{"formula": "Ga2 Se4 Sr1", "sg": "I422", "xc": "r2SCAN+rVV10", "density [g/cc]": 4.87, "formation energy with respect to competing phases [meV atom⁻¹]": 20, "E_coh [eV per atom]": 3.90}
{"formula": "Y2NiMnO6", "sg": "P21/c", "observed": "saturation moment per atom = 0.485 μB (polycrystal, magnetisation at 5 K and 5 T)", "xc": "PBE", "net spin moment [μB/atom]": 0.00}
{"formula": "cubic double perovskite Ba2LuBiO6", "xc": "r2SCAN+rVV10", "density [g/cc]": 8.16, "E_coh [eV per atom]": 5.62}
{"formula": "B1 Co1 Nb1", "sg": "P-62m", "xc": "r2SCAN", "shear elastic modulus [GPa]": 164, "Young's modulus [GPa]": 407}
{"formula": "TlCrF3", "sg": "P21/c", "xc": "r2SCAN+U", "formation energy per atom [eV per atom]": -2.38}
{"formula": "F6 Ho1 Na1 Rb2", "sg": "I4/m", "xc": "HSE06", "remark": "4f levels left out", "calculated VBM–CBM gap [eV]": 9.02}
{"formula": "CsSnAs", "sg": "P-43m", "xc": "r2SCAN+rVV10", "formation energy per atom [eV per atom]": -0.42}
{"formula": "Fe2 H4 Mg3 O8", "sg": "P-3m1", "xc": "HSE06+D3", "net spin moment [μB/atom]": 0.00}
{"formula": "YNiRuSi2", "sg": "I-4m2", "xc": "r2SCAN", "shear elastic modulus [GPa]": 93.3, "Young's modulus [GPa]": 234}
{"formula": "As2 S2 Se1", "sg": "Cmc2_1", "xc": "vdW-DF3-opt2", "density [g/cc]": 3.88}
{"formula": "Gd3 Ni1 Si2", "sg": "Pnma", "observed": "density = 7.27 g/cm³ (X-ray density, X-ray diffraction)", "xc": "r2SCAN", "density [g/cc]": 7.25, "formation energy with respect to competing phases [meV atom⁻¹]": -29, "E_coh [eV per atom]": 5.10, "D(E_F) [per eV per atom]": 0.45}
{"formula": "F5 Ni1 Tl3", "sg": "Pmm2", "xc": "r2SCAN+U", "formation energy per atom [eV per atom]": -2.05}
{"formula": "Ba4 Mn1 O5", "sg": "Immm", "xc": "r2SCAN+U", "density [g/cc]": 6.00, "formation energy with respect to competing phases [meV atom⁻¹]": 38, "D(E_F) [per eV per atom]": 0.07}
{"formula": "NiMnVO4", "sg": "Imma", "xc": "r2SCAN", "formation energy per atom [eV per atom]": -2.04}
{"formula": "Fe2 Na3 S4", "sg": "P-1", "observed": "Fe2 Na3 S4 (Pnma): volume = 21.00 Å³/atom (diffraction)", "xc": "r2SCAN", "volume per atom [Å3/atom]": 22.1}
{"formula": "Ca1 O6 Te1 Zr1", "sg": "Pc", "xc": "r2SCAN", "density [g/cc]": 4.98, "formation energy with respect to competing phases [meV atom⁻¹]": 74, "E_coh [eV per atom]": 5.50}
{"formula": "Ni3Ga4Ge3", "sg": "Im-3m", "xc": "r2SCAN", "formation energy per atom [eV per atom]": -0.10}
{"formula": "Br2 Cl4 O2", "sg": "C2", "xc": "r2SCAN+D3", "volume per atom [Å3/atom]": 27.9}
{"formula": "Nb6 Rh1 Sb1", "sg": "Pm-3", "xc": "PBE", "formation energy per atom [eV per atom]": -0.20}
{"formula": "Ag1 Al1 Te2", "sg": "P4_12_12", "xc": "r2SCAN", "formation energy per atom [eV per atom]": -0.38}
{"formula": "K2Ge2O5", "sg": "R3", "xc": "r2SCAN", "volume per atom [Å3/atom]": 15.6}
{"formula": "Lu1 Na1 O4 Ti1", "sg": "P4/nmm", "xc": "HSE06", "volume per atom [Å3/atom]": 12.1}
{"formula": "Mg1 O7 S2", "sg": "C2", "xc": "HSE06", "volume per atom [Å3/atom]": 13.9}
{"formula": "Cs2NaInF6 double perovskite", "xc": "HSE06", "formation energy per atom [eV per atom]": -2.85}